DFT results

1. Si2CGe (space group Pmn2_1), (100) slab, thickness t = 6.7 Å: DFT-PBE ionization energy 5.0 eV
2. 1T-platinum diselenide, 2D slab, 1 layer thick: DFT-PBE ionization energy 5.6 eV
3. Ge2N2O (space group Cmc2_1), (010) slab, thickness t = 11.6 Å: DFT-PBEsol ionization energy 6.7 eV
4. Hg2Zn3S4Se (space group R3m), (11-20) slab, thickness t = 7.9 Å: PBEsol+D3 ionization energy 5.9 eV
5. 3R-WS2 (space group R3m), sheet, 3 layers: DFT (LDA) (remark: doubtful) ionization energy 5.2 eV; vs observed: WS2 (R3m): ionisation energy = 5.74 eV (film, 1 layer)
6. germanium dioxide (GeO2), slab cut parallel to the (101) plane, ~7 Å thick, outermost O replaced by S: hybrid DFT (HSE06) ionization energy 6.9 eV
7. H2CdO2 (space group P-3m1), sheet, 4 layers: HSE06@PBE ionization energy 5.6 eV
8. WSBr (space group F-43m), (001) surface, 5.0 Å film: HSE06@PBE ionization energy 4.7 eV
9. dicopper tin trisulfide (Cu2SnS3) (space group Cc), (010) slab, thickness t = 17.1 Å: hybrid DFT (HSE06) ionization energy 5.6 eV; vs observed: Cu2SnS3 (Cc): ionisation energy = 5.18 eV (powder, photoemission yield spectroscopy)
10. SrCdSbF (space group P4/nmm), (100) slab, thickness t = 8.9 Å: RPBE ionization energy 2.7 eV
11. fluorite-type strontium fluoride, (111) slab, thickness t = 6.7 Å: PBE+D4 ionization energy 7.7 eV; vs observed: SrF2 (Fm-3m): ionisation energy = 10.96 eV (printed as work function, Fermi energy plus half the gap)
12. SnGeO4 (space group I-4m2), (100) slab, thickness t = 7.8 Å: AM05 ionization energy 6.5 eV